Computed values

vdW-DF2 predicts that ordered In0.8Ga0.2P (I-4m2) has a m_h* (harmonic average over directions) of 0.109 m_e.
rev-vdW-DF2 predicts that a 2D sheet of ordered SnS1.5Se0.5 (Cm) (1 layer) has a m_h* (harmonic average over directions) of 0.466 m_e.
BEEF-vdW predicts that MnZnGa4O8 (F-43m) (remark: doubtful) has a m_h* (harmonic average over directions) of 3.538 m_e.
DFT (r2SCAN) predicts that Mg2Zn3S4Se (Cm) has a m_h* (harmonic average over directions) of 0.586 m_e.
LDA (VWN) predicts that TaS2H (R3m) has a m_h* (harmonic average over directions) of 0.769 m_e.
SCAN+rVV10 gives RbCaF3 (rubidium calcium fluoride) (P4/mbm) (remark: doubtful) a m_h* (harmonic average over directions) of 4.139 m_e.
DFT (r2SCAN) gives Au3TaSe2S2 (Cmm2) a m_h* (harmonic average over directions) of 0.471 m_e, a shear modulus (VRH average) of 17.57 GPa, a VRH-averaged elastic modulus E of 45.18 GPa, an energy of mixing ΔE_mix (reference states: Au3TaSe4 and Au3TaS4, both in space group P-43m) of -4.800 meV/atom, a Hill-averaged Poisson ratio of 0.285 and an aggregate compressional wave velocity V_P of 2.767 km/s.
r2SCAN+rVV10 gives La2GeI2 (P-3m1) (remark: doubtful) a m_h* (harmonic average over directions) of 0.931 m_e.
DFT (PBEsol) gives wurtzite zinc sulphide (P6_3mc) a m_h* (harmonic average over directions) of 0.438 m_e. As measured, it has a hole mass of 0.49 m_e (in the basal plane, top).
DFT (r2SCAN) gives Ca4BiSb3O14 (C2/m) a m_h* (harmonic average over directions) of 1.664 m_e and an energy of mixing ΔE_mix (reference states: Ca2Bi2O7 and Ca2Sb2O7, both in space group Imma) of 11.31 meV/atom.
TM predicts that NaIBr3 (P-1) has a m_h* (harmonic average over directions) of 1.547 m_e.
GAM predicts that CaAl2Te4 (P4/nbm) has a m_h* (harmonic average over directions) of 0.553 m_e, an elastic stiffness c11 of 23.39 GPa, an elastic stiffness c12 of 23.87 GPa, an elastic stiffness c13 of 12.89 GPa and an elastic stiffness c33 of 58.48 GPa.
PBEsol+D3(BJ) gives CaAg2GeS2Se2 (C2) a m_h* (harmonic average over directions) of 0.393 m_e.
DFT (r2SCAN) predicts that K3NaCu4S4 (C2/m) has a m_h* (harmonic average over directions) of 0.315 m_e and an energy of mixing ΔE_mix (reference states: KCuS and NaCuS, both in space group P63/mmc) of 12.21 meV/atom.
DFT (PBEsol) gives Mg2Zn4InGa3O12 (Pm) a m_h* (harmonic average over directions) of 0.854 m_e and an energy of mixing ΔE_mix (reference states: MgZn2In2O6 and MgZn2Ga2O6, both in space group R3m) of 43.51 meV/atom.
SCAN gives YScTaNbO8 (P2) a m_h* (harmonic average over directions) of 1.964 m_e.
SOGGA gives CsKNaI3 (C2/m) a m_h* (harmonic average over directions) of 1.086 m_e.
SCAN+rVV10 gives InGeTe3 (P-31m) (remark: doubtful) a m_h* (harmonic average over directions) of 0.268 m_e.
r2SCAN+SOC predicts that RbHgBiBr6 (P312) (remark: doubtful) has a m_h* (harmonic average over directions) of 7.471 m_e.
optB86b-vdW predicts that Zn12Sb5As3O24 (P1) has a m_h* (harmonic average over directions) of 2.949 m_e.
DFT (LDA) predicts that a sheet of Bi2Te3 (R3m) (1 layer) has a m_h* (harmonic average over directions) of 0.224 m_e.
optPBE-vdW predicts that MgCu2SiS2TeSe (Cm) (remark: doubtful) has a m_h* (harmonic average over directions) of 0.623 m_e.
TASK predicts that a 2D sheet of ScSCl (Pmmn) (3 layers) has a m_h* (harmonic average over directions) of 0.517 m_e.
DFT (r2SCAN) predicts that half-Heusler TaIrGe has a m_h* (harmonic average over directions) of 0.642 m_e.
MS-PBEl predicts that KAg3ZrSe2S2 (Cmm2) has a m_h* (harmonic average over directions) of 0.880 m_e and an energy of mixing ΔE_mix (reference states: KAg3ZrSe4 and KAg3ZrS4, both in space group P-43m) of -5.16 meV/atom.
LAK gives Zn2Sn2SiGeO10 (C2) (remark: doubtful) a m_h* (harmonic average over directions) of 1.509 m_e.
DFT (PBEsol) predicts that Cd2Zn3HgS5Te (P1) has a m_h* (harmonic average over directions) of 0.254 m_e and an energy of mixing ΔE_mix (reference states: Cd2Zn4S5Te and Cd2Hg4S5Te, both in space group P3) of -4.793 meV/atom.
DFT (r2SCAN) predicts that BaCa2MgSi2O8 (P-3) (remark: doubtful) has a m_h* (harmonic average over directions) of 3.662 m_e.
r2SCAN+D3(BJ) predicts that Cs2PbBr4 (C2/m) has a m_h* (harmonic average over directions) of 2.167 m_e.
SCAN gives CuAg2InTiSe4 (P-42m) (remark: doubtful) a m_h* (harmonic average over directions) of 1.510 m_e.
optPBE-vdW predicts that Cs3GaF6 (R-3) (remark: doubtful) has a m_h* (harmonic average over directions) of 6.492 m_e.
r2SCAN+D3(BJ) predicts that NbS2H (R3m) has a m_h* (harmonic average over directions) of 0.930 m_e.